## monoclinic WOs3Ir (space group P21/m)
DFT-r2SCAN results
formation energy: -0.1 eV atom⁻¹

## monoclinic Hf4O5N2 (space group Cm)
DFT-HSE06 results
total magnetic moment per atom: 0.0 μB per atom

## rhombohedral KFe2O4 (space group R-3)
DFT-r2SCAN results
maximum local moment m_max: 3.70 Bohr magnetons
net magnetization: 0.10 T
magnitude of the spin polarisation of the Fermi-level density of states: 18 %
lowest energy among non-FM spin configurations, referenced to FM: -263.6 meV per magnetic atom

## orthorhombic KCoF4 (space group Cmcm)
r2SCAN+U results
volume per atom: 15 Å^3/atom

## tetragonal TiCoBe2Ge (space group I4/mmm)
DFT-r2SCAN results
shear elastic modulus: 96 GPa
E-modulus: 237 GPa

## B1 LaS
DFT-PBE results
shear elastic modulus: 39.6 GPa
E-modulus: 102 GPa

## tetragonal Cu2BeBS4 (space group I-4)
DFT-PBE results
compression modulus: 97 GPa

## tetragonal Lu3SbN (space group I41/amd)
DFT-r2SCAN results
volume per atom: 21 Å^3/atom

## Fe3Ni (space group Fm-3m)
DFT-r2SCAN results
maximum local moment m_max: 3.05 Bohr magnetons
net magnetization: 2.36 T
magnitude of the spin polarisation of the Fermi-level density of states: 60 %
lowest energy among non-FM spin configurations, referenced to FM: 200 meV per magnetic atom

## tetragonal Zr3Al2 (space group P42/mnm)
DFT-r2SCAN results
volume per atom: 20 Å^3/atom

## NaCuCl2 (space group R-3m)
DFT-PBE results
total magnetic moment per atom: 0.0 μB per atom

## monoclinic Ba2BiNpO6 (space group C2/m)
DFT-r2SCAN results
volume per atom: 17 Å^3/atom

## ScSn2 (space group I41/amd)
DFT-r2SCAN results
formation energy: -0.5 eV atom⁻¹

## orthorhombic LiBe2P2N5 (space group Cmc21)
DFT-r2SCAN results
volume per atom: 8 Å^3/atom

## rhombohedral Sc2PtAl3 (space group R-3m)
DFT-r2SCAN results
volume per atom: 17 Å^3/atom

## GaAlF4 (space group F-43m)
DFT-PBE results
ρ: 1.27 g/cm3
formation energy with respect to competing phases: 134 meV per atom
atomisation energy per atom: 4.57 eV atom⁻¹

## monoclinic SbICl2F6 (space group P2/c)
r2SCAN+D4 results
calculated direct gap E_g^dir: 2.34 eV

## rhombohedral CoAl2CrO6 (space group R3)
r2SCAN+U results
formation energy: -2.6 eV atom⁻¹

## tetragonal Na2SO4 (space group I-42m)
DFT-HSE06 results
total magnetic moment per atom: 0.0 μB per atom

## 1T'''-MoS2
r2SCAN+D4 results
remark: without LO-TO splitting
highest optical phonon frequency at Γ: 476 cm⁻¹
observed: MoS2 (P63/mmc): highest zone-centre phonon = 470 cm⁻¹ (300 K, infrared reflectivity)

## orthorhombic SrMgF4 (space group Cmcm)
PBE0 results
total magnetic moment per atom: 0.0 μB per atom

## triclinic KAs3O4Cl2 (space group P1)
r2SCANh results
calculated band gap: 4.7 eV

## Si (space group I-42d)
LAK results
volume per atom: 22 Å^3/atom
observed: Si (Fd-3m): volume = 20.02 Å³/atom (298 K, diffraction)

## triclinic Fe2V4O13 (space group P-1)
DFT-PBEsol results
formation energy: -2.0 eV atom⁻¹